Computed values

When AgBi6O4(PO4)4 [P-1] is calculated with r2SCAN, the volume is 13.6 Å³ per atom.

Measurements on ScIr3Si7 (R-3c) find a volume of 14.70 Å³/atom (diffraction). We ran r2SCAN on ScIr$_{3}$Si$_{7}$ [R$\bar{3}$c, #167] and found that its volume is 14.8 Å³ per atom.

We ran r2SCAN+U on Ba$_{3}$MnMo$_{2}$O$_{9}$ [C2, #5] and found that its volume is 13.8 Å³ per atom.

When ordered Ag$_{2}$Se$_{0.5}$S$_{0.5}$ [I4$_{1}$md, #109] is calculated with r2SCAN+rVV10, the volume is 23.0 Å³ per atom.

As measured, C13H18Cl2FeN4O (P1) has a volume of 10.32 Å³/atom (110 K, diffraction). When C$_{13}$H$_{18}$Cl$_{2}$FeN$_{4}$O [P1, #1] is calculated with r2SCAN+rVV10, the volume is 10.0 Å³ per atom.

When ordered Rb$_{0.2}$Na$_{0.8}$Br [C2/m, #12] is calculated with r2SCAN+rVV10, the volume is 28.5 Å³ per atom.

When VFe$_{4}$Ga [Cmmm, #65] is calculated with r2SCAN, the volume is 12.3 Å³ per atom.

We ran r2SCAN on CaGe$_{7}$N$_{10}$ [Pc, #7] and found that its volume is 14.0 Å³ per atom.

We ran r2SCAN+U on ZnNiVO4 [C2221] and found that its volume is 10.4 Å³ per atom.

We ran r2SCAN+rVV10 on BiTaF$_{8}$ [P2$_{1}$/m, #11] and found that its volume is 14.6 Å³ per atom.

When TiPd$_{8}$In$_{2}$ [C2/m, #12] is calculated with r2SCAN, the volume is 15.8 Å³ per atom.

We ran r2SCAN on Tm5Ir3 [P4/ncc] and found that its volume is 22.2 Å³ per atom.